r²SCAN predicts that Zr3Ti2Pt3 intermetallic [P63/mcm, #193] has a cell volume per atom of 18.4 Å^3/atom.
r²SCAN predicts that CaCeFeN3 (calcium cerium iron nitride) [P21/m, #11] has a cell volume per atom of 15.5 Å^3/atom.
r2SCAN+rVV10 gives C16H14N2OS2 [C2, #5] a cell volume per atom of 11.0 Å^3/atom.
r2SCAN+U gives TlNiO3 (thallium nickel oxide) [P21/c, #14] a cell volume per atom of 10.7 Å^3/atom. In experiments on it, the volume is 10.66 Å³/atom (diffraction).
r²SCAN gives SrRh2Cu4 [I4/mmm] a cell volume per atom of 15.2 Å^3/atom.
r2SCAN+U predicts that NaCo2AlF8 (sodium cobalt aluminum fluoride) [P2/m, #10] has a cell volume per atom of 11.5 Å^3/atom.
r2SCAN+rVV10 gives Cs2Ag2ZrS4 (cesium silver zirconium sulfide) [C222, #21] a cell volume per atom of 28.6 Å^3/atom.
r2SCAN+rVV10 predicts that CeHgBr6 (cerium mercury bromide) [P-31m, #162] has a cell volume per atom of 33.5 Å^3/atom.
r2SCAN+rVV10 gives Li2Ca3Br8 (lithium calcium bromide) [Cmce, #64] a cell volume per atom of 29.9 Å^3/atom.
r2SCAN+U gives Mg30CoSnO32 (magnesium cobalt tin oxide) [P4/mmm, #123] a cell volume per atom of 9.6 Å^3/atom.
r²SCAN predicts that K2HgF4 [Fdd2] has a cell volume per atom of 15.8 Å^3/atom.
r²SCAN predicts that Fe2Rh4InGa [P4/mmm] has a cell volume per atom of 14.2 Å^3/atom.
r²SCAN gives CaZrIrO6 (calcium zirconium iridium oxide) [P-31c, #163] a cell volume per atom of 13.4 Å^3/atom.
r²SCAN gives SrNbGe3 [P63/mmc] a cell volume per atom of 21.2 Å^3/atom.
r²SCAN gives BaPd6In6 intermetallic [Immm, #71] a cell volume per atom of 19.9 Å^3/atom.
r²SCAN predicts that MnFePt6 intermetallic [P4/mmm, #123] has a cell volume per atom of 14.8 Å^3/atom.
r²SCAN gives RuIrZn6 intermetallic [Pmm2, #25] a cell volume per atom of 13.5 Å^3/atom.
r²SCAN predicts that BaPd2AuP (barium palladium gold phosphide) [P4/nmm, #129] has a cell volume per atom of 20.7 Å^3/atom.
r2SCAN+rVV10 predicts that RbAg5Cl8 (rubidium silver chloride) [P-1, #2] has a cell volume per atom of 23.7 Å^3/atom.
r2SCAN+rVV10 gives Sr6P2NSe [P21/c, #14] a cell volume per atom of 29.1 Å^3/atom.
r²SCAN predicts that CoNiAs (cobalt nickel arsenide) [Pnma, #62] has a cell volume per atom of 12.0 Å^3/atom.
r²SCAN gives LaYMg2Ni8 intermetallic [R3m, #160] a cell volume per atom of 14.4 Å^3/atom.
r²SCAN gives La3ThN4 [Cmmm] a cell volume per atom of 18.2 Å^3/atom.
r2SCAN+rVV10 predicts that Tl3PuBr2Cl6 [C2/m] has a cell volume per atom of 32.4 Å^3/atom.